According to MACE-MPA-0 (machine-learned potential), CaRu2S4O2 (C2) has a formation energy per atom of -0.82 eV atom⁻¹. At the HSE06 level, CsI₂ (C2/m) (shear strain of +2.25% between the [010] and [100] directions) shows a calculated energy band gap of 2.62 eV. At the r2SCAN level, Cd₂Zn₂S₃Se (Pm) shows a calculated minimum direct band gap of 1.804 eV. At the PBEsol level, Sr₅CaAg₄Zn₂ (C2/m) (at 4 GPa) shows a lowest optical phonon frequency at Γ (imaginary shown as negative) of 31.26 cm-1. According to r2SCAN, BaCaCuAl (R3m) (on the lattice of BaCaCuGa) has a density of electronic states g(E) within roughly 0.2 eV on either side of the Fermi level of 0.828 states/eV per atom, a ⟨v_F⟩ of 3.205 10⁵ m/s, a direction-averaged Drude plasma frequency of 3.025 eV, a free-carrier plasma energy in the ab plane of 3.158 eV, an intraband plasma frequency ω_p (E ∥ c) of 2.740 eV and a ⟨ρλ⟩ (orientational average) of 24.28 10⁻¹⁶ Ω m². According to HSE06, GaAl₂Ge (R3m) has a density of electronic states g(E) within roughly 0.2 eV on either side of the Fermi level of 0.228 states/eV per atom and a ⟨v_F⟩ of 11.83 10⁵ m/s. At the r2SCAN level, V₄Ni (C2/m) (remark: without LO-TO splitting) shows a highest-frequency Γ mode without LO–TO splitting of 304 cm-1. According to PBEsol, CsRbH₄P₂ (Pm) has a lowest optical phonon frequency at Γ (imaginary shown as negative) of 30.62 cm-1, a mean high-frequency relative permittivity of 3.337 and a long-wavelength refractive index n_∞ averaged over polarisation directions of 1.827. At the r2SCAN+rVV10 level, Zr2S3Te (P3m1) shows a lattice parameter a of 3.744 Å, a lattice parameter c of 12.26 Å, a density of 4.532 g/cm³ and a mean NN distance of 2.621 Å. Experiment gives SrZrO3 (Pnma) a volume of 13.79 Å³/atom (diffraction). According to r2SCAN+D3(BJ), strontium zirconate (R3̄c) has a V/N of 13.8 Å³ per atom. At the SCAN0 level, Ba₂SeH₂ (I4/mmm) shows a calculated energy band gap of 3.88 eV. According to PBEsol, SrIn₂PbCl₆ (R3) has a V/N of 32.6 Å³ per atom. According to optB86b-vdW, Rh₂PdZn₃ (P4/mmm) (at 12 GPa) has a calculated energy band gap of 0.00 eV. At the HSE06 level, K₂PbGeBr₆ (R3) (at 3 GPa) shows a volume change of -15.36 %. According to r2SCAN, MgY₃N (Pm3̄m) (under biaxial strain of -3% in the (001) plane) has an elastic strain energy of 21.76 meV/atom and a direction-averaged in-plane stress σ_ip (positive for tension) of -5.322 GPa. According to LDA, aluminum niobate (P2/c) has an effective mass of electrons of 1.30 m_0.